Simulation summary

formula, space group, case, functional, remark, result, expt.
rhombohedral V2WHf2C5, R-3m, -, GGA-PBEsol, -, mean density of states in a window of roughly ±0.2 eV centred on EF 0.322 states/eV per atom, -
fluorite-type scandium dihydride, -, (001)-plane biaxial strain: +2%, TPSS, -, mean density of states in a window of roughly ±0.2 eV centred on EF 0.238 states/eV per atom; mean carrier speed at the Fermi energy 5.632 10⁵ m/s, -
trigonal SnGe5C2, P3m1, -, r²SCAN, -, mean density of states in a window of roughly ±0.2 eV centred on EF 0.338 states/eV per atom, -
CSi3, Pmma, -, WC, -, mean density of states in a window of roughly ±0.2 eV centred on EF 0.127 states/eV per atom, -
rhombohedral CoFe, R-3m, -, GGA-PBEsol, -, mean density of states in a window of roughly ±0.2 eV centred on EF 1.337 states/eV per atom; mean carrier speed at the Fermi energy 2.682 10⁵ m/s; spin polarisation near the Fermi level -21.96 %; largest on-site spin moment 2.259 μB, "Fe0.5Co0.5 (alloy): ordered moment 2.9 μB (for Fe, neutron diffraction)"
Fe3N, P6322, -, GGA-PBEsol, -, mean density of states in a window of roughly ±0.2 eV centred on EF 0.865 states/eV per atom; spin polarisation near the Fermi level -34.90 %; largest on-site spin moment 1.948 μB, "ordered moment 2 μB (powder, for Fe, SQUID magnetometry)"
NiCu, P-6m2, on the lattice of NiPt, revPBE, doubtful, mean density of states in a window of roughly ±0.2 eV centred on EF 1.101 states/eV per atom; spin polarisation near the Fermi level -47.66 %, -
trigonal PdPtTe2, P-3m1, P = 2 GPa, r²SCAN, -, mean density of states in a window of roughly ±0.2 eV centred on EF 0.479 states/eV per atom, -